Simulation summary

Within r2SCAN+rVV10, a (20-21) slab of Sc3Si5 (No. 189) is found to have a surface energy of 1.37 J m⁻².

The (210) surface of WCoB (Pnma) was studied in DFT (r2SCAN) (remark: on (210), with the saddle 0.37 eV below the gas), where its H2O dissociation barrier starting from the gas-phase molecule at the r2SCAN level equals 0.00 eV.

FeRh2Te4 (No. 12) was studied in r2SCAN+rVV10, where its average volume per atom equals 23.6 Å^3/atom.

The (100) surface of cubic SrTiO3 (Pm-3m) was studied in DFT (r2SCAN), where its surface energy equals 1.19 J m⁻².

Within DFT (r2SCAN), CaPdBi2 (No. 129) is found to have a formation energy from the elements of -0.60 eV per atom.

Ti7GeO16 (No. 7) was studied in hybrid DFT (HSE06), where its theoretical band gap equals 3.86 eV.

Within DFT (r2SCAN), Ca2Rh3Ga5 (Ibam) is found to have a formation energy from the elements of -0.72 eV per atom.

Within DFT (r2SCAN), U2Re (No. 12) (spin-unpolarized) is found to have an average volume per atom of 18.2 Å^3/atom.

Experimentally, ScAu4 (I4/m) has a formation enthalpy of -286.5 kJ/mol (high-temperature direct synthesis calorimetry). Within MS2, ScAu4 (No. 87) is found to have a formation energy from the elements of -0.58 eV per atom.

A neutral missing oxygen atom in MgMnB2O5 (No. 2) was studied in r2SCAN+U, where its total magnetic moment change ΔM upon vacancy formation equals 0.00 μ_B.

Within DFT (r2SCAN), the (100) surface of Sc4Sn2N (I4/mmm) (remark: on (100), next to Sc) is found to have a CH4 dissociation barrier starting from the gas-phase molecule at the r2SCAN level of 0.738 eV, a DFT-r2SCAN reaction barrier for CH4 dissociation from the adsorbed molecular precursor of 0.98 eV, a r2SCAN TS energy for CH4 dissociation relative to the gas-phase molecule and clean surface of 0.74 eV and an EFS(CH4 dissociation, adjacent fragments, r²SCAN) of -0.60 eV.

LiPa3O8 (No. 221) was studied in DFT (r2SCAN), where its shear elastic modulus equals 83 GPa and its Young's modulus (Y) equals 217 GPa.

A (0001) slab of Ta3GaC2 (No. 194) (sites: 1) was studied in RPA, on RPBE's structures, where its ΔE_H* (RPA) equals -1.30 eV.

SrMg7Zn56O64 (No. 8) was studied in DFT (r2SCAN), where its mass per unit volume equals 5.38 g/cm³, its decomposition energy (negative if stable) equals 19 meV/atom and its cohesive energy (E_coh) equals 3.96 eV per atom.

Within DFT (r2SCAN), Ti4BN2 (No. 63) is found to have a formation energy from the elements of -1.44 eV per atom.

Ti3VMo (No. 12) was studied in DFT (r2SCAN), where its shear elastic modulus equals 49 GPa and its Young's modulus (Y) equals 131 GPa.

Within r2SCAN+rVV10, a (1 0 0) slab of α-lanthanum sesquisulfide is found to have a surface energy of 0.66 J m⁻².

A tungsten dopant on a phosphorus site in AgP15 (No. 2) was studied in the study of a defect (r2SCAN+rVV10, against HSE06's band edges), where its defect formation energy at mid-gap under the most favorable growth conditions equals 4.35 eV.

Within DFT (r2SCAN), ThW2SiC (Cmcm) is found to have a mass per unit volume of 12.59 g/cm³, a decomposition energy (negative if stable) of -36 meV/atom, a cohesive energy (E_coh) of 7.26 eV per atom and a total DOS at the Fermi energy of 0.36 per eV per atom.

Within DFT (r2SCAN), Ta3Cr3N (No. 227) is found to have a maximum local magnetic moment of 0.78 μ_B, a saturation magnetisation μ_0M_s of 0.09 T and a spin polarization ratio at the Fermi energy (absolute value) of 54 %.

BaGe2P2 (No. 105) was studied in DFT (r2SCAN), where its formation energy from the elements equals -0.63 eV per atom.

A tin dopant on a niobium site in monoclinic Nb12WO33 was studied in the study of a defect (r2SCAN, along one configuration coordinate), where its defect emission linewidth (FWHM) at T = 300 K equals 0.73 eV and its Huang–Rhys parameter S of the defect center equals 22.1.

The (11-21) surface of LaRh3Ge2 (P6/mmm) was studied in r2SCAN+rVV10, where its WF equals 4.25 eV.

Within DFT (r2SCAN), a neutral missing nitrogen atom in AlZr6N4 (No. 194) (N-rich regime) is found to have a defect formation enthalpy ΔHf of 3.73 eV.

Within DFT (r2SCAN), Li2TaO3 (No. 71) is found to have a shear elastic modulus of 107 GPa and a Young's modulus (Y) of 262 GPa.

BaCuTe2 (P21/c) was studied in r2SCANh, where its magnetization M equals 0.00 μ_B/atom.

Within DFT (r2SCAN), SmCoGa4 (No. 63) is found to have a shear elastic modulus of 55 GPa and a Young's modulus (Y) of 139 GPa.

Within DFT (r2SCAN), HfCuGe2 (P4/nmm) is found to have an average volume per atom of 16.1 Å^3/atom.

Mg2HgCdS4 (No. 7) was studied in r2SCAN+rVV10, where its formation energy from the elements equals -1.07 eV per atom.

Within DFT (r2SCAN), a neutral missing oxygen atom in alpha-nickel molybdate is found to have a total magnetic moment change ΔM upon vacancy formation of 0.00 μ_B.

In experiments on HfGa (Pbcm), the volume is 18.35 Å³/atom (diffraction). HfGa (Pbcm) (compare: structure) was studied in DFT (LDA), where its volume in the local-density approximation equals 17.36 Å^3/atom and its E_f (LDA) equals -0.573 eV per atom.

Within DFT (r2SCAN), CuInSiS4 (No. 82) is found to have a formation energy from the elements of -0.70 eV per atom.